Simulation summary

crystal; space group; system; method; remark; result; lab value
tungstenite (WS2); P63/mmc, no. 194; at 4 GPa; rev-vdW-DF2; -; "wavenumber of the lowest-lying optical phonon at the Brillouin zone centre (negative if imaginary) 37.28 1/cm; mean κ_lat (T = 300 K) 128.4 W/mK; phonon thermal conductivity perpendicular to the c-axis at 300 K 187.2 W/mK; κph ∥ c at 300 K 10.62 W/mK; orientation-averaged phonon thermal conductivity at 300 K for isotopically pure material 183.3 W/mK"; WS2 (P63/mmc) at ambient pressure: thermal conductivity 53 W/(m K) (bilayer), thermal conductivity 124 W/(m K) (in the basal plane, 295 K), thermal conductivity 2.9 W/(m K) (along c, 295 K, frequency-domain thermoreflectance)
tetragonal Cu2TlAlS4; I-42m, no. 121; -; PET-OMAD-S (machine-learned potential); -; "wavenumber of the lowest-lying optical phonon at the Brillouin zone centre (negative if imaginary) 62.62 1/cm; mean κ_lat (T = 300 K) 4.918 W/mK; phonon thermal conductivity perpendicular to the c-axis at 300 K 5.489 W/mK; κph ∥ c at 300 K 3.774 W/mK; orientation-averaged phonon thermal conductivity at 300 K for isotopically pure material 4.940 W/mK"; -
Zr2Ni2Sn; Cmmm; -0.75% biaxial strain in the (010) plane; DFT (PBEsol); -; wavenumber of the lowest-lying optical phonon at the Brillouin zone centre (negative if imaginary) 94.71 1/cm; -
CsCl-type RuSi; -; [110]–[001] shear strain: +3.38%; hybrid DFT (HSE06); -; wavenumber of the lowest-lying optical phonon at the Brillouin zone centre (negative if imaginary) 186.8 1/cm; -
orthorhombic WCoIr; Imm2, no. 44; -; hybrid DFT (HSE06); doubtful: it relaxed to a cell whose proportions differ from the given one's by over 8%; wavenumber of the lowest-lying optical phonon at the Brillouin zone centre (negative if imaginary) 124.5 1/cm; -
triclinic InPS3Se; P1, no. 1; under uniaxial strain of +3% in the [001] direction, other dimensions fixed; DFT (r2SCAN); -; "wavenumber of the lowest-lying optical phonon at the Brillouin zone centre (negative if imaginary) 62.51 1/cm; relative permittivity εr (electronic contribution, averaged over directions) 5.272; directionally averaged long-wavelength refractive index 2.296"; -
GaAlSe2; P-6m2; -; PET-OMAD-S+D3(BJ) (machine-learned potential); -; wavenumber of the lowest-lying optical phonon at the Brillouin zone centre (negative if imaginary) 26.98 1/cm; -
tetragonal Sc2ZnGeN4; I-4, no. 82; under biaxial strain of +0.8% in the (110) plane; DFT (PBEsol); -; "wavenumber of the lowest-lying optical phonon at the Brillouin zone centre (negative if imaginary) 169.8 1/cm; relative permittivity εr (electronic contribution, averaged over directions) 6.675; directionally averaged long-wavelength refractive index 2.584"; -
orthorhombic Al4P3As; Amm2, no. 38; -; PET-MAD-S 1.6 (machine-learned potential); -; "wavenumber of the lowest-lying optical phonon at the Brillouin zone centre (negative if imaginary) 88.37 1/cm; mean κ_lat (T = 300 K) 60.09 W/mK; orientation-averaged phonon thermal conductivity at 300 K for isotopically pure material 60.09 W/mK"; -
2H β-GaSe; -; at 0.5 GPa; rev-vdW-DF2; -; "wavenumber of the lowest-lying optical phonon at the Brillouin zone centre (negative if imaginary) 21.83 1/cm; mean κ_lat (T = 300 K) 14.09 W/mK; phonon thermal conductivity perpendicular to the c-axis at 300 K 19.94 W/mK; κph ∥ c at 300 K 2.385 W/mK; orientation-averaged phonon thermal conductivity at 300 K for isotopically pure material 14.73 W/mK"; "GaSe (P-6m2) at ambient pressure: thermal conductivity 2 W/(m K) (single crystal, along c, 300 K, read from curves of Guseinov & Rasulov 1966); GaSe (phase not stated) at ambient pressure: thermal conductivity 9 W/(m K) (in the basal plane)"
rhombohedral Ir4P4Te3S; R3, no. 146; -; hybrid DFT (HSE06); -; wavenumber of the lowest-lying optical phonon at the Brillouin zone centre (negative if imaginary) 110.3 1/cm; -
tetragonal TiMo4Al3; I4/mmm, no. 139; keeping the TiCu4Al3 lattice; PET-OMat-S (machine-learned potential); -; wavenumber of the lowest-lying optical phonon at the Brillouin zone centre (negative if imaginary) 72.61 1/cm; -
tetragonal KCuF2; I-42d, no. 122; -; hybrid DFT (HSE06); -; wavenumber of the lowest-lying optical phonon at the Brillouin zone centre (negative if imaginary) -138.8 1/cm; -
Zn5Se4Te; I-4m2; +2% biaxial strain in the (100) plane; hybrid DFT (HSE06); -; wavenumber of the lowest-lying optical phonon at the Brillouin zone centre (negative if imaginary) 48.31 1/cm; -
tetragonal TiGeO4; I-4m2, no. 119; (110) in-plane biaxial strain of -3.6%, no out-of-plane cell relaxation; SG4; -; "wavenumber of the lowest-lying optical phonon at the Brillouin zone centre (negative if imaginary) 182.6 1/cm; relative permittivity εr (electronic contribution, averaged over directions) 5.176; directionally averaged long-wavelength refractive index 2.275"; -
Cd3WN4; I-42m; -; PET-OMAD-S (machine-learned potential); -; "wavenumber of the lowest-lying optical phonon at the Brillouin zone centre (negative if imaginary) 85.13 1/cm; mean κ_lat (T = 300 K) 13.00 W/mK; phonon thermal conductivity perpendicular to the c-axis at 300 K 13.38 W/mK; κph ∥ c at 300 K 12.24 W/mK; orientation-averaged phonon thermal conductivity at 300 K for isotopically pure material 13.31 W/mK"; -